Simulation summary

- Hg6STe5 in P-4m2: PET-MAD-S 1.6 (machine-learned potential) c44 19.83 GPa, polycrystalline Poisson's ratio ν (Hill average) 0.358, longitudinal sound speed in the polycrystalline material 2.740 km/s, transverse wave speed cT in a polycrystalline solid 1.289 km/s, Debye temperature from elastic wave velocities 133.6 K
- Rb2Cs2PCl in R-3m: PET-OMat-S (machine-learned potential) c44 5.20 GPa
- Na2Hf3Cl8 in R3m: PET-MAD-S 1.6 (machine-learned potential) c44 10.03 GPa, polycrystalline Poisson's ratio ν (Hill average) 0.286, longitudinal sound speed in the polycrystalline material 3.525 km/s, transverse wave speed cT in a polycrystalline solid 1.928 km/s, Debye temperature from elastic wave velocities 224.3 K
- LiAgCl2 in P3m1: PET-OMat-S (machine-learned potential) c44 5.95 GPa
- beta-CoAl: DFT-PBEsol c44 152.8 GPa, polycrystalline Poisson's ratio ν (Hill average) 0.249, longitudinal sound speed in the polycrystalline material 7.476 km/s, transverse wave speed cT in a polycrystalline solid 4.322 km/s, Debye temperature from elastic wave velocities 635.8 K [experiment: Debye temperature = 630 K (calorimetric, adiabatic low-temperature calorimetry)]
- HfN in P63/mmc: MACE-MPA-0 (machine-learned potential) c44 124.8 GPa, polycrystalline Poisson's ratio ν (Hill average) 0.270, longitudinal sound speed in the polycrystalline material 5.840 km/s, transverse wave speed cT in a polycrystalline solid 3.279 km/s, Debye temperature from elastic wave velocities 478.9 K [experiment: HfN (B1, Fm-3m): Debye temperature = 421 K (calorimetric, computed per mole of metal atoms, not per mole of all atoms, low-temperature specific heat); HfN (cubic, Fm-3m): Poisson's ratio = 0.25]
- FeMn2 in P-3m1: PET-OMat-S (machine-learned potential) c44 62.13 GPa, polycrystalline Poisson's ratio ν (Hill average) 0.288, longitudinal sound speed in the polycrystalline material 5.260 km/s, transverse wave speed cT in a polycrystalline solid 2.870 km/s, Debye temperature from elastic wave velocities 426.7 K
- CuGaO2 in P3m1: SevenNet-0 (machine-learned potential) c44 12.51 GPa
- Ga2PSb in P-4m2, on the lattice of Ga2AsSb: DFT-PBEsol c44 43.78 GPa, polycrystalline Poisson's ratio ν (Hill average) 0.199, longitudinal sound speed in the polycrystalline material 4.502 km/s, transverse wave speed cT in a polycrystalline solid 2.760 km/s, Debye temperature from elastic wave velocities 307.8 K
- Ni3AlBi in P-6m2: MACE-MPA-0 (machine-learned potential) c44 29.39 GPa, polycrystalline Poisson's ratio ν (Hill average) 0.355, longitudinal sound speed in the polycrystalline material 4.410 km/s, transverse wave speed cT in a polycrystalline solid 2.093 km/s, Debye temperature from elastic wave velocities 280.2 K
- In2GaAlSb4 in R3m: SevenNet-0+D3(BJ) (machine-learned potential) c44 12.28 GPa, polycrystalline Poisson's ratio ν (Hill average) 0.372, empirically predicted hardness HV 1.889 GPa, longitudinal sound speed in the polycrystalline material 3.409 km/s, transverse wave speed cT in a polycrystalline solid 1.539 km/s, Debye temperature from elastic wave velocities 162.8 K
- matlockite-type BaFCl in P4/nmm: PET-OMat-S (machine-learned potential) c44 17.34 GPa, polycrystalline Poisson's ratio ν (Hill average) 0.306, longitudinal sound speed in the polycrystalline material 3.843 km/s, transverse wave speed cT in a polycrystalline solid 2.033 km/s, Debye temperature from elastic wave velocities 233.5 K [experiment: C44 = 20.4 GPa (sound velocities)]
- Al2PSb in P3m1: PET-OMAD-S (machine-learned potential) c44 26.57 GPa, polycrystalline Poisson's ratio ν (Hill average) 0.292, empirically predicted hardness HV 4.573 GPa, longitudinal sound speed in the polycrystalline material 5.418 km/s, transverse wave speed cT in a polycrystalline solid 2.938 km/s, Debye temperature from elastic wave velocities 336.2 K
- InGa3Se3S in P3m1: PET-MAD-S 1.6+D3(BJ) (machine-learned potential) c44 10.42 GPa
- SnSi5 in P31m: PET-OMat-S (machine-learned potential) c44 41.28 GPa
- Zr4TiO10 in R-3m: rigid-ion Morse (force field) c44 223.4 GPa, polycrystalline Poisson's ratio ν (Hill average) 0.291, longitudinal sound speed in the polycrystalline material 8.958 km/s, transverse wave speed cT in a polycrystalline solid 4.863 km/s, Debye temperature from elastic wave velocities 730.4 K
- L12 ScIn3: vdW-DF-cx c44 26.12 GPa, polycrystalline Poisson's ratio ν (Hill average) 0.317, longitudinal sound speed in the polycrystalline material 3.676 km/s, transverse wave speed cT in a polycrystalline solid 1.905 km/s, Debye temperature from elastic wave velocities 224.9 K
- GaAlWO6 in P-421m: PET-MAD-S 1.6 (machine-learned potential) c44 127.6 GPa
- rocksalt YBi: DFT-PBEsol c44 19.64 GPa, polycrystalline Poisson's ratio ν (Hill average) 0.269, longitudinal sound speed in the polycrystalline material 3.554 km/s, transverse wave speed cT in a polycrystalline solid 1.998 km/s, Debye temperature from elastic wave velocities 212.2 K
- CdHgZnSe3 in P3m1: DFT-PBEsol (remark: doubtful) c44 15.38 GPa, polycrystalline Poisson's ratio ν (Hill average) 0.363, longitudinal sound speed in the polycrystalline material 3.456 km/s, transverse wave speed cT in a polycrystalline solid 1.601 km/s, Debye temperature from elastic wave velocities 180.1 K
- LuPd4P2 in P42/mnm: SevenNet-l3i5 (machine-learned potential) c44 28.22 GPa, polycrystalline Poisson's ratio ν (Hill average) 0.414, longitudinal sound speed in the polycrystalline material 4.053 km/s, transverse wave speed cT in a polycrystalline solid 1.552 km/s, Debye temperature from elastic wave velocities 207.0 K
- Zn2SnGeO6 in R3: rigid-ion Morse (force field) c44 105.8 GPa, polycrystalline Poisson's ratio ν (Hill average) 0.279, longitudinal sound speed in the polycrystalline material 7.229 km/s, transverse wave speed cT in a polycrystalline solid 4.003 km/s, Debye temperature from elastic wave velocities 611.9 K
- CoIn2TiN4 in P-6m2: PET-OMat-S (machine-learned potential) c44 27.96 GPa, polycrystalline Poisson's ratio ν (Hill average) 0.390, longitudinal sound speed in the polycrystalline material 5.389 km/s, transverse wave speed cT in a polycrystalline solid 2.292 km/s, Debye temperature from elastic wave velocities 324.4 K
- Ni3AuInBi in P3m1: PET-OMat-S (machine-learned potential) c44 19.01 GPa, polycrystalline Poisson's ratio ν (Hill average) 0.404, longitudinal sound speed in the polycrystalline material 3.499 km/s, transverse wave speed cT in a polycrystalline solid 1.402 km/s, Debye temperature from elastic wave velocities 187.5 K